First-principles data

crystal  symmetry  functional  atomic volume [Å^3/atom]  experiment
CmSCl  #14  r²SCAN+rVV10  25.8  -
C17H14FNO3  #4  r²SCAN+rVV10  9.7  -
C12H11NO6  #2  r²SCAN+rVV10  9.3  -
Cs2AuO2  I4/mmm  r²SCAN+rVV10  26.7  -
Y2MgTiN  P4/mmm  r²SCAN  20.5  -
Ca1 Cl6 Cr1 Cs1  #149  r²SCAN+U+rVV10  32.3  -
Sc3NiAl2  P4/mmm  r²SCAN  18.1  -
O8 P2 Ra1 V1  #12  r²SCAN+U  14.0  -
Hf1 Li4 O6 Rh1  #5  r²SCAN  9.4  -
Au1 La2 Pd1 Zn4  #38  r²SCAN  20.2  -
Au1 Mg2 Sr2  #15  r²SCAN  30.8  -
Mg1 Pd14 V1  #123  r²SCAN  14.8  -
C2H2N4O2  #14  r²SCAN+rVV10  10.0  volume = 10.54 Å³/atom (102 K, diffraction)
Ag4HfSe4  I-42m  r²SCAN+rVV10  25.4  -
Ag1 Cl8 Hg2 Rb3  #164  r²SCAN+rVV10  30.6  -
Mn1 Sb3 Y1  #57  r²SCAN  24.4  -
Li2Cu2ZrSe4  C2/m  r²SCAN  19.4  -
Ge2 Hf1 Mn1  #55  r²SCAN  16.0  -
Cd3 Ce1 P3  #194  r²SCAN  24.1  -
B2 Ba1 Hg2 O6  #2  r²SCAN  14.8  -
Bi1 Nb2 O7 Rb1  #26  r²SCAN  15.1  -
Li5CmO5  #12  r²SCAN  10.9  -
CaPt3Si  I4mm  r²SCAN  17.8  -
Ca1 La1 N1  #156  r²SCAN+rVV10  28.5  -
Ce6PaO12  R-3  r²SCAN+U  16.0  -
Al1 Ca2 Pt2 Sn3  #8  r²SCAN  21.9  -
Hf1 Pd1 Se2  #14  r²SCAN+rVV10  23.2  -
Ga3 Ni2 Ru1 Sc3  #189  r²SCAN  15.7  -
Au2 Y3 Zn1  #123  r²SCAN  22.9  -
K2Zn3RhF12  C2/m  r²SCAN  15.8  -
Ag1 Cr8 Ga3 Se16  #115  r²SCAN  21.6  -
Ba2 Ge1 N2  #64  r²SCAN  22.4  -